DFT results

cubic TaRuCu4 (space group F-43m) | GGA-PBEsol | volume per atom: 12 A^3/atom
triclinic GaSH (space group P1), Ga-site Al (site 2 of 2), 1 in 8 | HSE06+D3(BJ) | computed largest spacing between adjacent energy levels near the Fermi level: 3.024 eV | computed electronic gap between occupied and empty levels: 3.024 eV
TiPtCuAl (space group F-43m), neutral H interstitial, 32-atom cell, from the pure elements | vdW-DF3-opt1 (remark: doubtful: it includes the strain energy of another functional's geometry) | E_form: 0.5 eV
orthorhombic Pd5Cu2Sb (space group Fmmm), Sb-site Bi, 1 in 4 | HSE06 | substitutional energy: 0.8 eV
TaZn2 (space group P63/mmc), Li substituting for Zn (6-fold site), 1 in 24 | r²SCAN | density of electronic states g(E) within roughly 0.4 eV on either side of the Fermi level: 0.618 states/eV per atom
orthorhombic ScCoSn4 (space group Fmmm), Co-site Rh, 1 in 4 | r²SCAN (remark: doubtful: the k-mesh, or the interpolation on it, may be too coarse) | unit-cell parameter a: 9.060 angstrom | cell length b: 9.105 angstrom
orthorhombic Tl2Cu2GeTe4 (space group Fmm2) | MACE-MPA-0 (machine-learned potential) | lowest zone-center optical phonon frequency (negative if imaginary): 15.27 1/cm
orthorhombic AgPS (space group Pnma), S-site Bi, 1 in 8 | GGA-PBEsol | substitutional energy: 1.5 eV
monoclinic Zr2CoGa (space group P21/m), (010) facet, 11.3 Å film | GGA-PBEsol | E_surf: 2.0 J/m^2
MnP-type PdGe (space group Pnma) | r²SCAN | computed energy gap: 0.0 eV
tetragonal La2Sc2Sb2P (space group I4/mmm), (100) facet, 9.6 Å film | GGA-PBEsol | E_vac − EF: 3.3 eV
monoclinic Ga3BNP3 (space group Cm) | r²SCAN | Debye temperature from elastic constants: 569.7 K
orthorhombic CuBiS2 (space group Fdd2) | GGA-PBEsol | volume per atom: 21 A^3/atom; vs expt.: CuBiS2 (Pnma): volume = 21.85 Å³/atom (diffraction)
monoclinic Sr2ZrSnO6 (space group P21/c), (010) facet, 8.7 Å film | rigid-ion Morse (force field) | E_surf: 1.8 J/m^2
monoclinic CdGePAs (space group Cc), P-site S, 1 in 8 | GGA-PBEsol | substitutional energy: 0.1 eV
tetragonal La2Au3AgSi4 (space group P-4m2), neutral antisite Ag on the Au sublattice (5-fold site), 30-atom cell, from the pure elements | GGA-PBEsol | E_form: 0.9 eV